First-principles data

compound  symmetry  case  theory  remark  highest zone-center phonon [cm-1]  experimental value
BaMgAg  I4/mmm, No. 139  -  PET-MAD-S 1.6 (machine-learned potential)  without LO-TO splitting  210  -
PtAu5  Cmmm, No. 65  (100) biaxial strain, ε_∥ = -3.6%, ε_⊥ = 0  SevenNet-l3i5 (machine-learned potential)  without LO-TO splitting  162  -
rock-salt InP  -  uniaxially strained by -2.25% along [111], zero transverse strain  GGA-PBEsol  without LO-TO splitting  187  unstrained InP (zincblende, F-43m): highest zone-centre phonon = 308.2 cm⁻¹ (4.2 K, quoted from earlier work)
Ba2CrSbO6  Fm-3m, No. 225  -  GGA-PBEsol  without LO-TO splitting  730  -
Ta2Ru2RhCo3  C2/m  -  PET-OMat-S (machine-learned potential)  without LO-TO splitting  272  -
ZrCr2SiC4  P3m1, No. 156  keeping the TiCr2SiC4 lattice  GGA-PBEsol  without LO-TO splitting  763  -
Cs4BaSr3Bi4  I-42m, No. 121  (001) biaxial strain, ε_∥ = +1.6%, ε_⊥ = 0  r²SCAN  without LO-TO splitting  129  -
wurtzite BAs  P63mc  +0.5% biaxial strain in the (10-10) plane  r²SCAN  without LO-TO splitting  700  unstrained BAs (zinc blende, F-43m): highest zone-centre phonon = 697.7 cm⁻¹ (single crystal, Raman spectroscopy)
Sn3S5Se  P3m1, No. 156  -  r²SCAN+D3(BJ)  without LO-TO splitting  366  -
HfTiRuZn  I4/mmm, No. 139  -  r²SCAN  without LO-TO splitting  255  -
Ir2PtZn4  Cmmm, No. 65  -  SevenNet-l3i5 (machine-learned potential)  without LO-TO splitting  242  -
Cu3Au-type CrPt3  -  -  HSEsol  without LO-TO splitting  225  -